Lattice constant a: theory against experiment

### EuPd2Sb2 (P4/nmm)
| source | value | notes |
|---|---|---|
| PBE+U | 4.702 Å | calculated |
| lab | 4.629 Å | 295 K, X-ray diffraction |
| lab | 4.624 Å | - |

### Rb2NaRhF6 (Fm-3m)
| source | value | notes |
|---|---|---|
| DFT-r2SCAN | 8.46 Å | calculated |
| DFT-PBEsol | 8.467 Å | calculated |
| DFT-HSE06 | 8.547 Å | calculated |
| lab | 8.492 Å | elpasolite, powder |

### Mg3TeO6 (R-3)
| source | value | notes |
|---|---|---|
| DFT-PBEsol | 8.61 Å | calculated |
| lab | 8.615 Å | single crystal, X-ray diffraction |
| lab | 8.597 Å | rhombohedral Mg3TeO6 type, X-ray diffraction |

### SrPd2P2 (I4/mmm)
| source | value | notes |
|---|---|---|
| DFT-PBEsol | 4.204 Å | calculated |
| DFT-r2SCAN | 4.249 Å | calculated |
| lab | 4.241 Å | diffraction |
| lab | 4.234 Å | powder X-ray diffraction |

### KGdTe4 (P4/nbm)
| source | value | notes |
|---|---|---|
| DFT-PBEsol | 6.744 Å | calculated |
| lab | 6.843 Å | - |

### 3R-Lu2CCl2
| source | value | notes |
|---|---|---|
| r2SCAN+D3(BJ) | 3.579 Å | calculated |
| HSE06+D3 | 3.604 Å | calculated |
| lab | 3.602 Å | 3-layer polytype, X-ray diffraction |

### Mn6Ni16P7 (Fm-3m)
| source | value | notes |
|---|---|---|
| DFT-PBE | 10.96 Å | calculated |
| DFT-PBEsol | 10.84 Å | calculated |
| lab | 11.031 Å | diffraction |

### AgGaTe2 (I-42d)
| source | value | notes |
|---|---|---|
| DFT-PBE | 6.406 Å | calculated |
| LAK | 6.537 Å | calculated |
| PBE0 | 6.375 Å | calculated |
| DFT (LDA) | 6.193 Å | calculated |
| DFT-PBEsol | 6.27 Å | calculated |
| lab | 6.29 Å | chalcopyrite, 298 K |

### gamma-brass Au5Cd8
| source | value | notes |
|---|---|---|
| DFT-PBE | 10.12 Å | calculated |
| DFT-r2SCAN | 10 Å | calculated |
| lab | 9.998 Å | gamma-brass type (D8_2) |
| lab | 10.03 Å | - |

### RbSmS2 (R-3m)
| source | value | notes |
|---|---|---|
| DFT-PBEsol | 4.136 Å | calculated |
| lab | 4.141 Å | α-NaFeO2 type, X-ray diffraction |

### LaOF (P4/nmm)
| source | value | notes |
|---|---|---|
| DFT-PBEsol | 3.608 Å | calculated |
| lab | 4.091 Å | β |
| lab | 4.08 Å | γ (tetragonal), 298 K, powder X-ray diffraction |

### Mn6Ni16Ge7 (Fm-3m)
| source | value | notes |
|---|---|---|
| DFT-PBE | 11.32 Å | calculated |
| DFT-PBEsol | 11.18 Å | calculated |
| lab | 11.41 Å | Mg6Cu16Si7 type, x-ray diffraction |